How well do first-principles methods describe C8H13NO2 (P21)?

Volume
- calculated, r²SCAN+rVV10: 8.23 Å³/atom
- experiment: 8.90 Å³/atom (193 K, diffraction)